KAsS3 in P21, no. 4 | r2SCANh | calculated largest energy gap near the Fermi level 2.735 eV | calculated E_LUMO − E_HOMO 2.735 eV
Al3Ga2N5 in I-4m2, no. 119 | hybrid DFT (HSE06) | calculated largest energy gap near the Fermi level 4.253 eV | calculated E_LUMO − E_HOMO 4.253 eV; vs experiment: Al0.6Ga0.4N (alloy, wurtzite, P63mc): band gap = 4.72 eV (film, 295 K, optical transmission)
Sr3BaS4 in P4/mmm, no. 123, neutral strontium-site vacancy (site 2 of 2), 32-atom supercell | DFT (PBEsol) (remark: doubtful: the moment doesn't fit the electron count, so bands are partly filled on this k-mesh) | calculated largest energy gap near the Fermi level 2.223 eV | calculated E_LUMO − E_HOMO 0.000 eV
Al8P6AsSb in Amm2, Ge substituting for As, 1 in 4 | DFT (r2SCAN) | calculated largest energy gap near the Fermi level 0.730 eV | calculated E_LUMO − E_HOMO 0.000 eV
wurtzite-stannite Cu2ZnGeS4 in Pmn21 | SCAN | calculated largest energy gap near the Fermi level 0.883 eV | calculated E_LUMO − E_HOMO 0.883 eV; vs experiment: band gap = 2.02 eV (300 K, polarized absorption)
Zn3Cd3SeTe5 in P1, no. 1, silver on the cadmium site (site 2 of 3), 1 out of 6 | hybrid DFT (HSE06) | calculated largest energy gap near the Fermi level 1.008 eV | calculated E_LUMO − E_HOMO 0.000 eV
Mg3SeTe2 in Cc, no. 9 | hybrid DFT (HSE06) | calculated largest energy gap near the Fermi level 3.153 eV | calculated E_LUMO − E_HOMO 3.153 eV
CdZn11S2Se10 in P1, no. 1, intermediate defect pair | HISS | calculated largest energy gap near the Fermi level 2.826 eV | calculated E_LUMO − E_HOMO 2.826 eV